With r²SCAN+rVV10, we obtain for InGaS2 (space group P-1, No. 2) a volume of 22.7 Å³ per atom. Calculations on CaNi2P2 (space group I4/mmm) with DFT (r2SCAN) yield a volume of 14.1 Å³ per atom. Calculations on AgGa (space group Pmma, No. 51) with DFT (r2SCAN) yield a volume of 17.1 Å³ per atom. Measurements on AgGa (Pm-3m) find a volume of 15.94 Å³/atom (diffraction). With DFT (LDA), we obtain for Ba2CdIn (space group Fm-3m, No. 225) a volume of 34.2 Å³ per atom. Calculations on La3GaN (space group Pm-3m, No. 221) with DFT (PBEsol) yield a volume of 24.9 Å³ per atom. Calculations on Hg3Te2S (space group Imm2, No. 44) with r²SCAN+rVV10 yield a volume of 31.4 Å³ per atom. With DFT (r2SCAN), we obtain for KGeAs (space group P63mc) a volume of 27.2 Å³ per atom. With DFT (PBEsol), we obtain for Ca4Pt3 (space group P4/mmm, No. 123) a volume of 23.3 Å³ per atom. With r²SCAN+D4, we obtain for GeIBr (space group Pmmn, No. 59) a volume of 33.0 Å³ per atom. With DFT (r2SCAN), we obtain for Pt2Bi3Te (space group P3m1, No. 156) a volume of 27.2 Å³ per atom. Calculations on half-Heusler LiMgBi (space group F-43m, No. 216) with r²SCAN+rVV10 yield a volume of 25.6 Å³ per atom. Calculations on LaAgO2 (space group R-3m) with DFT (r2SCAN) yield a volume of 15.7 Å³ per atom. With DFT (r2SCAN), we obtain for ZrTcSb (space group I4/mmm, No. 139) a volume of 20.5 Å³ per atom. Calculations on Ta2TcSbS6 (space group C2/m) with optB86b-vdW yield a volume of 20.1 Å³ per atom. With hybrid DFT (HSE06), we obtain for Cd4BeS5 (space group I-4, No. 82) a volume of 22.7 Å³ per atom. Calculations on As2SO6 (space group P2_12_12, No. 18) with r²SCAN+D4 yield a volume of 14.1 Å³ per atom. Experimentally, it has a volume of 14.12 Å³/atom (diffraction).